First-principles data

DFT (r2SCAN) predicts that a sheet of WVSSe3 (remark: doubtful) has a WF of 5.41 eV. GFN1-xTB (tight binding) predicts that C3 Ge5 (space group P3m1, No. 156) (pressurized to 12 GPa) has a volume per atom of 13.4 Å3/atom. SevenNet-l3i5 (machine-learned potential) predicts that Ba2 In2 O5 (space group Ima2, No. 46) has a heat of formation of -2.05 eV/atom. SevenNet-0 (machine-learned potential) predicts that Zr3AlN (space group Cmcm) (-0.5% biaxial strain in the (001) plane) has a volume per atom of 17.6 Å3/atom. r2SCAN+SOC gives B1 Ga2 N4 Sc1 (space group P3m1, No. 156) a calculated min. direct gap of 2.915 eV. PET-OMat-S (machine-learned potential) predicts that Cu1 Th2 (space group I4/mcm, No. 140) has a VRH shear modulus G of 17.65 GPa, an E_VRH of 48.57 GPa, an elastic constant C11 of 85.93 GPa, an elastic constant C12 of 67.04 GPa, an elastic constant C13 of 50.20 GPa and an elastic constant C33 of 83.89 GPa. r2SCAN+D3(BJ) gives Pt1 Te1 (space group R-3m, No. 166) a volume per atom of 22.8 Å3/atom. In experiments on it, the volume is 22.65 Å³/atom (diffraction). DFT (PBE) predicts that Co2 Ru1 Si8 Ti1 (space group Pmm2, No. 25) (at the lattice parameters of Co2NiRuSi8) has a mean nearest-neighbour distance of 2.265 Å and an average Ti-site bond length (8 nearest neighbors) of 2.507 Å.